Calculated properties

Calculations on MnIr2Zn (Fm-3m) with PBEsol (remark: not the ground state) yield a V/N of 13.2 Å3/atom.
With PBEsol, we obtain for Cr2Cu4Al5In3 (C2) a V/N of 16.2 Å3/atom.
Calculations on CdSc2SnO6 (R3) with PET-OMat-S (machine-learned potential) yield a V/N of 12.7 Å3/atom.
Calculations on C6H4N2Se (P21/c) (1.5 GPa) with r2SCAN+D3(BJ) yield a V/N of 10.8 Å3/atom. As measured, C6H4N2Se (P21/c) at ambient pressure has a volume of 12.63 Å³/atom (291 K, diffraction).
Calculations on CaLaFe4Pb4 (P4/mmm) with SevenNet-0 (machine-learned potential) yield a V/N of 21.4 Å3/atom.
Calculations on CoPd2PtTe6 (R-3) (2 GPa) with SOGGA yield a V/N of 21.4 Å3/atom.
With mBEEF, we obtain for Sn6N6TeS2 (P-31m) a V/N of 15.8 Å3/atom.
Calculations on Cu5Au5Sn2 (P2) with HSEsol yield a V/N of 15.5 Å3/atom.
With r2SCAN, we obtain for Hf4MnRu (Pmmn) a V/N of 18.2 Å3/atom.
With SevenNet-l3i5 (machine-learned potential), we obtain for ZrNb2Mn (P4/mmm) (under uniaxial strain of +4.5% in the [110] direction) a V/N of 18.1 Å3/atom.
With r2SCAN, we obtain for Zr3Nb2Pt (Cmmm) a V/N of 19.5 Å3/atom.
With CHGNet 0.3.0 (machine-learned potential), we obtain for Ta8Nb3 (C2/m) (4.5 GPa) a V/N of 17.9 Å3/atom.
Calculations on Hf3Zr6Ti3Fe2Se4 (P31m) with r2SCAN yield a V/N of 18.3 Å3/atom.
Calculations on SnPt4S7Se3 (P3m1) (6 GPa) with rev-vdW-DF2 yield a V/N of 17.9 Å3/atom.
Calculations on CsAlSe2 (C2/c) with PBEsol yield a V/N of 33.3 Å3/atom.
With PBEsol, we obtain for Pb2ZnSSe2 (I4mm) a V/N of 24.6 Å3/atom.